{"formula": "MgCu₆In", "sg": "P6̄m2", "xc": "PBEsol", "phonon-limited resistivity at 300 K [μΩ cm]": 6}
{"formula": "LaRu₂SiAs", "sg": "I4mm", "case": "at 2 GPa", "xc": "HISS+SOC", "density of states within about 0.2 eV of the Fermi level [states/eV per atom]": 0.304}
{"formula": "Rb2TlI3", "sg": "Immm", "case": "+1.5% biaxial strain in the (001) plane", "xc": "HSE06", "calculated smallest direct gap [eV]": 4.214, "energy relative to the unstrained cell [meV/atom]": 1.271, "mean in-plane stress, positive in tension [GPa]": 0.268}
{"formula": "TiNb2Ru2N5", "sg": "P3m1", "xc": "HSE06", "density of states within about 0.2 eV of the Fermi level [states/eV per atom]": 0.376}
{"formula": "BaMnGe", "sg": "P4/nmm", "case": "-3% biaxial strain in the (100) plane, other dimensions held", "xc": "PET-OMat-S (machine-learned potential)", "lowest optical phonon at the zone centre (negative if imaginary) [cm⁻¹]": 53.20}
{"formula": "ZrSe₂I₂", "sg": "C2/m", "case": "-1% biaxial strain in the (001) plane", "xc": "GW (G₀W₀@r2SCAN)", "calculated smallest direct gap [eV]": 2.325}
{"formula": "BaZnGe", "sg": "P6₃/mmc", "case": "+2.4% biaxial strain in the (0001) plane", "xc": "LDA", "volume [Å³ per atom]": 27, "observed": "unstrained BaZnGe (P63/mmc): volume = 27.68 Å³/atom (diffraction)"}
{"formula": "ordered InAs₀.₈Sb₀.₂", "sg": "R3m", "case": "at 0.5 GPa", "xc": "r2SCAN0", "calculated band gap [eV]": 0.7}
{"formula": "ordered Ba₀.₅Ca₀.₅Se", "sg": "P6₃/mmc", "xc": "HSE06", "formation energy [eV per atom]": -2.2}
{"formula": "Hf₂Mo₂CN₂", "sg": "Imm2", "xc": "PET-OMat-S (machine-learned potential)", "bulk modulus [GPa]": 242}
{"formula": "NaAgF₂", "sg": "P2₁/m", "case": "+1% uniaxial strain along [100]", "xc": "DD-RSH-CAM", "calculated band gap [eV]": 5.6}
{"formula": "LaPt₄Ag", "sg": "F4̄3m", "xc": "SCAN", "remark": "doubtful: it includes the strain energy of another functional's geometry", "formation energy [eV per atom]": -0.9}
{"formula": "AuBiW₂O₈", "sg": "P1̄", "xc": "PBEsol", "remark": "without LO-TO splitting", "highest zone-center phonon [cm⁻¹]": 893}
{"formula": "ScLaAgCu", "sg": "F4̄3m", "xc": "r2SCAN+SOC", "volume [Å³ per atom]": 23}
{"formula": "ordered AlP₀.₄As₀.₆", "sg": "C2", "xc": "PBEsol", "lowest optical phonon at the zone centre (negative if imaginary) [cm⁻¹]": 116.2}
{"formula": "Ba6ZrSe6S2", "sg": "I4/mmm", "xc": "HSE06", "remark": "doubtful: it includes the strain energy of another functional's geometry", "energy of mixing from Ba6ZrS8 and Ba6ZrSe8 in the Fm-3m structure [meV/atom]": 8.436}